First-principles data

According to vdW-DF, MgPbSeTe [R3m, rhombohedral] (remark: without LO-TO splitting) has an ω_max(Γ) of 192 cm-1.
At the PBE level, In3BP4 [P-43m, cubic] shows a conduction-band effective mass of 0.28 m_0.
According to LDA, TiSn2Se6 [R-3] (-1.5% biaxial strain in the (0001) plane) has a V/N of 22.9 Å³ per atom.
At the PW91 level, cubic CsPbBr3 [Pm-3m] shows a calculated E_g of 1.78 eV.
At the MACE-MPA-0 (machine-learned potential) level, SnSi2Ge3 [I-4m2, tetragonal] shows a single-crystal elastic constant C44 of 33.74 GPa.
According to GW (G0W0@PBE), GaScO3 [R3c, rhombohedral] (at 10 GPa) has a calculated E_g of 5.89 eV.
At the LDA level, GaMg2AgSe4 [Pmn2_1, orthorhombic] (under biaxial strain of +3.6% in the (010) plane, other dimensions fixed) shows a strain energy per atom of 23.75 meV atom⁻¹ and an average in-plane stress (σ_xx + σ_yy)/2 (tensile > 0) of 3.896 GPa.
At the r2SCAN level, rocksalt LaSb shows a V/N of 35.3 Å³ per atom. In the lab, it shows a volume of 34.35 Å³/atom (diffraction).
At the CHGNet 0.3.0 (machine-learned potential) level, Nb2SrBaO6 [Fm-3m, cubic] (ε_biax = +0.5% in the (001) plane) shows a V/N of 14.1 Å³ per atom.
According to PBE, SnGeO2S2 [Cmmm, orthorhombic] (at 8 GPa) has a maximum first-shell Ge–neighbour separation r_max of 1.962 angstrom and a relative volume change of -6.704 %.
According to HSE06@PBE, a two-dimensional structure of MoWO6 (biaxial in-plane strain ε = +4.5%) has a calculated E_g of 3.78 eV.
According to PBE, HfZrSiO6 [P3m1] has a conduction-band effective mass of 1.54 m_0.
At the LDA level, elpasolite InKCs2F6 [Fm-3m, cubic] (strained +1.5% in shear between [110] and [001]) (remark: doubtful: the k-points may have missed a band edge, or a crossing of bands) shows a hole eff. mass (directional harmonic avg.) of 1.971 m_0.
According to PBEsol, GaInPSb [R3m, rhombohedral] (under biaxial strain of +1.5% in the (0001) plane, other dimensions fixed) has an average nearest-neighbor distance of 2.497 angstrom, a smallest first-neighbour distance of gallium of 2.366 angstrom and a maximum first-shell Ga–neighbour separation r_max of 2.646 angstrom.
According to PBEsol, TiSiC2 [P3m1, trigonal] (ε_biax = -1.5% in the (0001) plane) (remark: doubtful) has a mean high-frequency relative permittivity of 13.02 and a n_∞ (orientational average) of 3.609.
At the LDA level, MgCd2SSe2 [Imm2] (-3.6% biaxial strain in the (001) plane, other dimensions held) shows a strain energy per atom of 26.86 meV atom⁻¹ and an average in-plane stress (σ_xx + σ_yy)/2 (tensile > 0) of -5.016 GPa.
According to LDA, 4H diamond (C) [P63/mmc] has a polycrystalline shear modulus in the Voigt-Reuss-Hill approximation of 553.1 GPa, an E_VRH of 1188 GPa, a single-crystal elastic constant C11 of 1242 GPa, a single-crystal elastic constant C12 of 107.3 GPa and a single-crystal elastic constant C13 of 37.84 GPa. In experiments on C (diamond, Fd-3m), the shear modulus is 530 GPa and the Young's modulus is 1000 GPa (298 K).
At the WC level, ScPbPBr2 [P-6m2] (remark: doubtful: it includes the strain energy of another functional's geometry) shows an E_f of -0.67 eV/atom.
At the rVV10 level, Na2ReCl6 [R-3, rhombohedral] (remark: not the ground state) shows an E_f of -1.35 eV/atom.
According to HSEsol, Si6Ge5C [Cm, monoclinic] (strained +1.8% in shear between [001] and [010]) has a calculated E_g of 0.65 eV.
According to PBE, Pd2CoTi3Ge3 [Amm2, orthorhombic] (uniaxial strain ε = +1% along [001]) has a maximum first-shell Ti–neighbour separation r_max of 3.046 angstrom and an average lateral strain of -0.346 %.
According to LDA, AlNaCs2F6 [Fm-3m, cubic] has a V/N of 14.7 Å³ per atom. Measurements on AlNaCs2F6 (R-3m) find a volume of 16.42 Å³/atom (diffraction).
According to r²SCAN+rVV10, tetragonal SnO (ε_biax = +1% in the (001) plane) has a V/N of 17.4 Å³ per atom. In experiments on unstrained SnO (P4/nmm), the volume is 18.13 Å³/atom (296 K, diffraction).
At the vdW-DF2 level, MnTe [Cmc2_1, orthorhombic] (uniaxial strain ε = -0.75% along [010]) shows a net spin moment of 0.00 μ_B/atom.
According to r2SCAN, Zn4Ni3Cu [I4/mmm, tetragonal] (under biaxial strain of +1.6% in the (001) plane, other dimensions fixed) has an average nearest-neighbor distance of 2.540 angstrom, a smallest first-neighbour distance of copper of 2.540 angstrom and a maximum first-shell Cu–neighbour separation r_max of 2.697 angstrom.
At the PBEsol level, WNiO4 [P2/c, monoclinic] shows a maximum site-projected spin moment of 1.541 μB. In the lab, it shows an ordered moment of 2.25 μB (single crystal, for Ni, single-crystal neutron diffraction).
At the PET-MAD-S 1.6+D3(BJ) (machine-learned potential) level, In4Ga4SSe7 [Pm] shows a V/N of 26.3 Å³ per atom.
At the PET-OMat-S+D3(BJ) (machine-learned potential) level, Ga3InTe2Se2 [P3m1, trigonal] (under biaxial strain of +2% in the (0001) plane, other dimensions fixed) shows a strain energy per atom of 6.676 meV atom⁻¹ and an average in-plane stress (σ_xx + σ_yy)/2 (tensile > 0) of 1.772 GPa.
At the vdW-DF level, hexagonal GeSb4Te7 [P-3m1, trigonal] shows a V/N of 35.2 Å³ per atom.
At the HSE06@PBE level, CdZnBe10O12 [P1, triclinic] (ε_biax = +2% in the (010) plane) shows a calculated smallest direct gap of 4.813 eV.
At the HSE06 level, GaInSTe [Fmmm, orthorhombic] shows a calculated smallest direct gap of 0.571 eV.
At the PBE level, Mg4Sb2BrCl [P2/m, monoclinic] (remark: doubtful: the cells may differ in a second way, such as a distortion that only some of them made, so their differences needn't come from the stated change) shows an E_f of -0.81 eV/atom.